Simulation summary

Tl2PbSb (P4/nmm, No. 129)
functional: r²SCAN
mean atomic volume: 31 Å3/atom

Rb2PtICl3 (Amm2, No. 38)
functional: PBEsol, with the gap widened to HSE06's
ε∞ (scissor-corrected to the HSE06 gap): 2.8
total (electronic + ionic) dielectric constant with the gap shifted to that of HSE06: 5.3

Hf2Se3S3 (Pm, No. 6)
functional: r2SCAN+D4
mass per unit volume: 6.50 g/cm3
energy relative to competing phases: 14 meV atom⁻¹

ZnGa2O4 spinel, temperature: 300, bands: hse06, carriers: holes, doping: 19
functional: r2SCAN's bands fitted to HSE06's (with spin-orbit coupling)
energy gap Eg of the band structure used, at the HSE06+SOC level: 4.40 eV

LaCd2Al2 (I4/mmm)
functional: GGA-PBEsol
mass per unit volume: 6.17 g/cm3
electronic DOS g(EF): 0.34 per eV per atom

wurtzite ZnTe
functional: HSE
theoretical minimum direct band gap: 2.18 eV
mass per unit volume: 5.51 g/cm3
experimental value: ZnTe (F-43m): density 5.65 g/cm³; ZnTe (P63mc): band gap 2.3 eV (nanostructure, micro-photoluminescence of single nanowires at room temperature)

PdBrF (P3m1, No. 156)
functional: rev-vdW-DF2
layer exfoliation energy: 19.3 meV Å⁻²

LaYAu (Pnma, No. 62)
functional: r²SCAN
mass per unit volume: 8.21 g/cm3
energy relative to competing phases: 32 meV atom⁻¹
cohesive energy per atom: 4.46 eV per atom
electronic DOS g(EF): 0.98 per eV per atom

LuNiCu4 (F-43m)
functional: PBEsol, Reuss's bound at 300 K
bulk modulus in the Reuss approximation at 300 K calculated with the PBEsol functional: 132 GPa

ThBeB (P-6m2, No. 187)
functional: GGA-PBE
mean atomic volume: 15 Å3/atom

TlBaLaF6 (I4mm)
functional: GGA-PBEsol
ion-clamped dielectric constant: 2.73
lowest optical phonon frequency at Γ: 41 cm⁻¹
highest optical phonon frequency for q → 0 including the nonanalytic term: 371 cm⁻¹

Th3O5Br2 (C2/m, No. 12)
functional: r²SCAN
mass per unit volume: 6.93 g/cm3
cohesive energy per atom: 6.85 eV per atom